Calculated properties

With HISS, we obtain for a (100) slab of tetragonal Y5Bi4Se (I4/m) (thickness t = 9.7 Å) a computed band-gap energy of 0.00 eV. Calculations on a neutral carbon interstitial in triclinic CuN3C3H4Cl (P-1) (supercell size: 24 atoms) with rVV10 yield a maximum host-atom displacement Δr_max of 1.392 Å. With DFT-PBEsol, we obtain for cubic Pd3In (Pm-3m) an isotropic Poisson ratio (VRH) of 0.376, an aggregate compressional wave velocity VP of 4.524 km/s, a S-wave velocity of the polycrystalline material of 2.020 km/s and a Debye temperature ΘD from the average sound velocity of 271.2 K. Calculations on monoclinic Y3Zn2Ga4 (C2/m) with DFT-PBEsol yield a DOS within ~0.4 eV of EF of 0.507 states/eV per atom. Calculations on orthorhombic SrS3 (Aea2) with PET-OMat-S (machine-learned potential) yield an atomic volume of 25.8 Å³/atom. With MS0, we obtain for silver at the ruthenium position in hexagonal Mo2Ru3Ni3 (P-6m2) (substitution level 1/9) a DOS within ~0.4 eV of EF of 0.793 states/eV per atom. Calculations on tetragonal Cu8Al (I4/mmm) with WC (remark: doubtful: it includes the strain energy of another functional's geometry) yield a formation energy of -0.09 eV per atom. Calculations on orthorhombic Cd3HgSe4 (Pmn2_1) with optPBE-vdW yield a computed gap between the highest occupied and lowest unoccupied levels of 0.161 eV. With mBEEF, we obtain for a neutral H interstitial in Ti2PBi (P63/mmc) (32-atom cell) a DOS within ~0.4 eV of EF of 0.463 states/eV per atom. Calculations on monoclinic Hg6SeTe5 (P2) with r2SCAN0 yield a computed largest Eg near the Fermi energy of 2.107 eV and a computed gap between the highest occupied and lowest unoccupied levels of 2.107 eV. With PBEsol+DMFT, we obtain for As substituting for O (site 3 of 5) in K2MgH4Cr2O10 (P-1) (1 in 20) a max. long-lived d moment (PM state) of 0.485 Bohr magnetons and a largest equal-time local magnetic moment of any d shell of 1.773 Bohr magnetons. Calculations on Pd12AgSn3 (P4/mmm) with DFT-PBEsol yield a DOS within ~0.4 eV of EF of 0.706 states/eV per atom. Calculations on a neutral barium vacancy defect (6-fold site) in rhombohedral Ba4N2HBr (R-3m) (supercell size: 32 atoms) with r2SCAN+D3(BJ)-ATM yield a cell spin magnetic moment of 2 Bohr magnetons and a maximum local spin moment of 0.632 Bohr magnetons. Calculations on Ruddlesden-Popper Sr2TiO4 (I4/mmm) with r2SCANh yield a computed largest Eg near the Fermi energy of 3.264 eV and a computed gap between the highest occupied and lowest unoccupied levels of 3.264 eV. Measurements on it find a band gap of 3.25 eV (powder, photoelectrochemical photocurrent spectrum). With DFT-PBEsol, we obtain for a (0001) slab of rhombohedral Au (R-3m) (thickness t = 4.8 Å) (remark: doubtful) a work function φ of 5.62 eV. Experimentally, Au (fcc (A1), Fm-3m) has a work function of 4.9 eV. With PET-OMat-S (machine-learned potential), we obtain for orthorhombic Mg6Sn5Bi (Immm) an atomic volume of 24.6 Å³/atom. With SCAN+rVV10, we obtain for a sheet of monoclinic SnGeSTe (Pm) (2-layer slab) (remark: doubtful) an electron affinity χ of 4.83 eV. Calculations on a neutral nickel vacancy defect (site 4 of 4) in orthorhombic RhCoNi4Al6 (Pmm2) (24 atoms per supercell, pure elements as reference) with r2SCAN+rVV10 (remark: doubtful: it includes the strain energy of another functional's geometry) yield a defect formation enthalpy ΔHf of 1.12 eV. With DFT-r2SCAN, we obtain for a (010) slab of monoclinic ZrVS4 (Pc) (thickness t = 12.0 Å) a DOS within ~0.2 eV of EF of 0.208 states/eV per atom, a spin polarization around the Fermi energy of 100 % and a maximum local spin moment of 1.591 Bohr magnetons. Calculations on tetragonal Zr2TaSi2 (P4/mbm) with DFT-HSE06 yield a DOS within ~0.4 eV of EF of 0.332 states/eV per atom. Calculations on tetragonal Ga8As5N3 (I4/mmm) with SCAN+rVV10 yield a DOS within ~0.4 eV of EF of 0.381 states/eV per atom. With DFT-PBEsol, we obtain for tetragonal Ba4CaF10 (I4/m) a frequency of the lowest Γ-point optical mode (negative values denote imaginary frequencies) of 88.75 cm⁻¹. Calculations on a (010) slab of rhombohedral Pb2Cd2SnSe5 (R-3m) (thickness t = 8.4 Å) with DFT-HSE06 yield an IP of 5.05 eV. With r2SCAN+SOC, we obtain for the (110) surface of Ta3Ru (Fm-3m) (9.0 Å film) a computed band-gap energy of 0.00 eV. With r2SCAN+SOC, we obtain for TaMo3W4B4 (Amm2) (remark: doubtful: it includes the strain energy of another functional's geometry) a formation energy of -0.35 eV per atom. With DFT-r2SCAN, we obtain for selenium at the arsenic position in orthorhombic InGa5P4As2 (C222) (substitution level 1/4) (remark: doubtful) a substitution energy of 0.69 eV. With MS2, we obtain for arsenic at the nitrogen position (site 4 of 4) in trigonal Nb4W3C3N4 (P3m1) (doped with 8.33% arsenic) a DOS within ~0.4 eV of EF of 0.203 states/eV per atom. With WC, we obtain for a (001) slab of tetragonal TiMnSb (P4/nmm) (thickness t = 6.0 Å) a DOS within ~0.2 eV of EF of 0.433 states/eV per atom. Calculations on a sheet of rhombohedral GeRhTe3 (R-3) (2-layer slab) with HSE06+D3 yield a computed minimum direct band gap of 1.490 eV. With DFT-r2SCAN, we obtain for orthorhombic Mg4YAg (Pmma) a DOS within ~0.4 eV of EF of 0.463 states/eV per atom. Calculations on Ti3SiO8 (Cm) with B3PW91 yield a computed largest Eg near the Fermi energy of 4.645 eV and a computed gap between the highest occupied and lowest unoccupied levels of 4.645 eV. Calculations on the (001) surface of Mo2VO6 (P42/mnm) (12.5 Å film) with BEEF-vdW (remark: doubtful: the cell's symmetry or starting geometry may have kept it from a lower structure) yield a net magnetic moment μ of 0.17 Bohr magnetons per atom.